First-principles data

In4Te2Se3 (No. 12); r²SCAN+rVV10; G 23 GPa; E-modulus 60 GPa
chalcopyrite AgGaS2 (I-42d); r²SCAN+rVV10; G 18 GPa; E-modulus 50 GPa [measured: shear modulus = 19 GPa, Young's modulus = 52 GPa]
AgGe3Te4 (No. 6); r2SCAN; G 14 GPa; E-modulus 38 GPa
ScZr4Te8 (No. 166); r2SCAN; G 29 GPa; E-modulus 72 GPa
HfZr2Sb4 (I-42d); r²SCAN+rVV10; G 46 GPa; E-modulus 120 GPa
Na2CeO3 (C2/c); r2SCAN; G 37 GPa; E-modulus 94 GPa
Ti5CN4 (No. 166); r2SCAN; G 205 GPa; E-modulus 497 GPa [measured: Ti5CN4 (alloy, Fm-3m): Young's modulus = 451 GPa (298 K, sound velocity)]
K2NaInSb2 (No. 64); r²SCAN+rVV10; G 13 GPa; E-modulus 34 GPa
Hf3AlC2 MAX phase (No. 194); r2SCAN; G 131 GPa; E-modulus 311 GPa
Ba5GeBr4 (No. 87); r2SCAN; G 13 GPa; E-modulus 34 GPa
Tb2IrZn (No. 11); r2SCAN; G 24 GPa; E-modulus 66 GPa
Fe5Co6Al (No. 71); r2SCAN; G 122 GPa; E-modulus 304 GPa
ThNi2B2 (No. 139); r2SCAN; G 70 GPa; E-modulus 184 GPa
Tl2BeGeTe4 (No. 121); r²SCAN+rVV10; G 17 GPa; E-modulus 42 GPa
KGaPH (No. 156); r²SCAN+rVV10; G 29 GPa; E-modulus 70 GPa
MgHf5N6 (C2/m); r2SCAN; G 180 GPa; E-modulus 440 GPa
Ca3PbTi4O12 (No. 6); r²SCAN+rVV10; G 85 GPa; E-modulus 218 GPa
NiV4(PO4)6 (P-1); r²SCAN+U; G 66 GPa; E-modulus 164 GPa
Pb2YSbO6 (No. 15); r²SCAN+rVV10; G 59 GPa; E-modulus 154 GPa
ScFe2 (Fd-3m); r2SCAN; G 65 GPa; E-modulus 165 GPa
Pr2CuSi (No. 11); r2SCAN; G 27 GPa; E-modulus 70 GPa
CdZnSb2 (No. 19); r2SCAN; G 26 GPa; E-modulus 67 GPa
HfZr4C5 (No. 166); r2SCAN; G 176 GPa; E-modulus 422 GPa
CsMoBr6 (R-3m); r²SCAN+U+rVV10; G 8 GPa; E-modulus 20 GPa